Calculated properties

antifluorite K₂Te (-1% (001) biaxial strain) was studied in hybrid DFT (HSE06), where its calculated minimum direct energy gap equals 3.004 eV.
Within PET-OMAD-S (machine-learned potential), ZnSe is found to have an atomic volume of 22.4 Å³ per atom. In experiments on it, the volume is 22.55 Å³/atom (diffraction).
Within DFT (PBEsol), cubic BSb is found to have a G_VRH of 85.83 GPa, a Hill Young's modulus EH of 202.9 GPa, an elastic constant C11 of 192.7 GPa, an elastic constant C12 of 63.05 GPa and an elastic constant C44 of 103.6 GPa.
α-GeTe (R3m) (-2% biaxial strain in the (0001) plane) was studied in hybrid DFT (HSE06) (remark: doubtful: the step to a band edge, which was taken from another method's bands, may not hold here), where its calculated minimum direct energy gap equals 0.635 eV.
Within SevenNet-0 (machine-learned potential), hexagonal CuBaAs (P6̄m2) is found to have an elastic constant C44 of 17.34 GPa, a Poisson's ratio νH in the Hill approximation of 0.306, a longitudinal sound speed in the polycrystalline material of 3.630 km s⁻¹, a transverse wave speed cT in a polycrystalline solid of 1.919 km s⁻¹ and a Debye temperature derived from elastic moduli of 216.0 K.
Mo3Ag (P4/mmm) was studied in DFT (PBE), where its lowest optical phonon frequency at Γ (imaginary shown as negative) equals 59.44 cm^-1.
hexagonal Ni₃Pd (P6₃/mmc) was studied in DFT (PBEsol), where its ΔEf equals 0.06 eV/atom.
zincblende BN was studied in DFT (PBE), where its calculated minimum direct energy gap equals 8.781 eV. In experiments on BN (hexagonal layered, P63/mmc), the smallest direct gap is 6.36 eV (film, 300 K, photocurrent excitation spectroscopy).